{"compound": "FeBNP", "space_group": "P-6m2", "method": "rev-vdW-DF2", "remark": "not the ground state", "lattice constant a [Å]": 3.152, "lattice constant c [Å]": 5.455, "density [g/cm³]": 3.949, "mean distance to the nearest neighbour [Å]": 1.820}
{"compound": "Sr4As2O", "space_group": "I4/mmm", "system": "-1.5% uniaxial strain along [110]", "method": "PBEsol", "lattice constant a [Å]": 4.793, "lattice constant c [Å]": 16.25, "density [g/cm³]": 4.595, "mean distance to the nearest neighbour [Å]": 2.717, "shortest distance from Sr to its first shell of neighbours [Å]": 2.396, "longest distance from Sr to its first shell of neighbours [Å]": 3.097, "experiment": "unstrained Sr4As2O (I4/mmm): a = 4.831 Å"}
{"compound": "K4CdMn3F12 (potassium cadmium manganese fluoride)", "space_group": "#65", "method": "PBE+U", "lattice constant a [Å]": 8.629, "lattice constant b [Å]": 17.24, "lattice constant c [Å]": 4.327}
{"compound": "spinel cobalt(II,III) oxide", "system": "under an applied pressure of 1.5 GPa", "method": "PBE", "lattice constant a [Å]": 8.075, "density [g/cm³]": 6.075, "mean distance to the nearest neighbour [Å]": 1.923, "shortest distance from Co to its first shell of neighbours [Å]": 1.923, "longest distance from Co to its first shell of neighbours [Å]": 1.924, "change in volume [%]": -0.704, "experiment": "Co3O4 (cubic, Fd-3m) at ambient pressure: density 6.11 g/cm³ (298 K); Co3O4 (spinel, Fd-3m) at ambient pressure: a = 8.11 Å"}
{"compound": "ZrGeTe", "space_group": "#129", "system": "-1.2% [001] uniaxial strain", "method": "PBE+D3(BJ)", "lattice constant a [Å]": 3.859, "lattice constant c [Å]": 8.391, "density [g/cm³]": 7.745, "mean distance to the nearest neighbour [Å]": 2.841, "shortest distance from Te to its first shell of neighbours [Å]": 2.941, "longest distance from Te to its first shell of neighbours [Å]": 3.384, "experiment": "unstrained ZrGeTe (tetragonal ZrSiS-type, P4/nmm): a = 3.866, c = 8.599 Å (single crystal, X-ray diffraction); unstrained ZrGeTe (tetragonal, P4/nmm): density 7.66 g/cm³ (X-ray density)"}
{"compound": "HgCoO2 (mercury cobalt oxide)", "space_group": "#33", "method": "PBE+U", "lattice constant a [Å]": 5.934, "lattice constant b [Å]": 7.136, "lattice constant c [Å]": 5.662}
{"compound": "perovskite-type Mn4C", "space_group": "#221", "system": "-1% equibiaxial strain in (111)", "method": "PBE", "remark": "doubtful", "lattice constant a [Å]": 3.756, "density [g/cm³]": 7.264, "mean distance to the nearest neighbour [Å]": 2.031, "shortest distance from Mn to its first shell of neighbours [Å]": 1.878, "longest distance from Mn to its first shell of neighbours [Å]": 2.671, "strain normal to the (111) plane [%]": 0.700, "experiment": "unstrained Mn4C (Pm-3m): a = 3.873 Å (X-ray powder diffraction)"}
{"compound": "intermetallic Hf5FeBi3", "space_group": "#193", "method": "PBE", "lattice constant a [Å]": 8.847, "lattice constant c [Å]": 5.841}